Computed values

## tetragonal Cu$_4$Ga$_4$NiPt [P4mm, no. 99]
SevenNet-0 (machine-learned potential) results
volume per atom: 13.6 Å3/atom

## Cd2Sn2STe3 [Pmmm]
DFT-PBE results
volume per atom: 29.1 Å3/atom

## LaNbO4 [P-4m2]
DFT (LDA) results
volume per atom: 12.2 Å3/atom
measured: LaNbO4 (C2/c): volume = 13.85 Å³/atom (diffraction)

## monoclinic MoS$_3$Ti [P2$_1$/m, no. 11], -0.75% (001) biaxial strain
DFT-r2SCAN results
volume per atom: 16.8 Å3/atom

## cubic silver orthophosphate (Ag$_3$PO$_4$) [P-43n, no. 218]
DFT-PBE results
volume per atom: 14.2 Å3/atom
measured: volume = 13.68 Å³/atom (diffraction)

## tetragonal HfO$_6$Pb$_2$Ti [P4mm, no. 99]
SevenNet-l3i5 (machine-learned potential) results
volume per atom: 13.9 Å3/atom

## Li3TaNb2O9 [Cm]
DFT-PBEsol results
volume per atom: 12.3 Å3/atom

## nitratine (sodium nitrate) [R-3c, no. 167]
SevenNet-0 (machine-learned potential) results
volume per atom: 13.0 Å3/atom
measured: volume = 12.28 Å³/atom (diffraction)

## hexagonal diamond silicon [P6$_3$/mmc, no. 194], +3% (0001) biaxial strain
MACE-MPA-0 (machine-learned potential) results
volume per atom: 21.6 Å3/atom
measured: unstrained Si (Fd-3m): volume = 20.02 Å³/atom (diffraction)

## Al3Nb3N8 [P-6]
SevenNet-l3i5 (machine-learned potential) results
volume per atom: 14.4 Å3/atom

## trigonal CdS$_2$Zn [P3m1, no. 156]
PET-OMAD-S (machine-learned potential) results
volume per atom: 21.9 Å3/atom

## CsAlH4 [I-4m2]
DFT-PBE results
volume per atom: 20.5 Å3/atom